Computed values

When Co1 Cu1 Rh4 Ti6 (I4/mmm, no. 139) is calculated with BEEF-vdW, the volume per atom is 14.8 A^3/atom.

When wurtzite CdSe (P63mc) is calculated with PBEsol+D3(BJ), the volume per atom is 27.4 A^3/atom. Experimentally, it has a volume of 28.05 Å³/atom (diffraction).